hybrid DFT (HSE06) run on MgZn4SSe4 (I-4m2), -2% uniaxial strain along [001] (remark: without LO-TO splitting) finished: ω_max(Γ) = 343 cm⁻¹
mBEEF run on MgLa2SiO6 (I4/m, #87), +1.2% equibiaxial strain in (001) finished: elastic strain energy = 2.837 meV per atom, avg. in-plane stress (+ = tension) = 3.716 GPa
DFT-PBEsol run on RbSr2Ca3 (P4/mmm, #123) finished: B0 = 11 GPa
DFT (r2SCAN) run on Na3H2F (P-3m1, #164) finished: average volume per atom = 13.1 Å³/atom
hybrid DFT (HSE06) run on TiSe2 (P42/mnm, #136) finished: average volume per atom = 22.5 Å³/atom; vs lab value: TiSe2 (P-3m1): volume 21.60 Å³/atom (diffraction)
DFT-PBEsol run on Ag3Cu (I4/mmm, #139), lattice fixed to that of Pd3Cu finished: calculated band gap = 0.00 eV
Tersoff (force field) run on SiGe (P21) finished: average volume per atom = 19.8 Å³/atom
DFT (r2SCAN) run on ordered Mg0.75Zn0.25O (Pmmm, #47), -2.4% equibiaxial strain in (001) finished: calculated minimum direct energy gap = 4.519 eV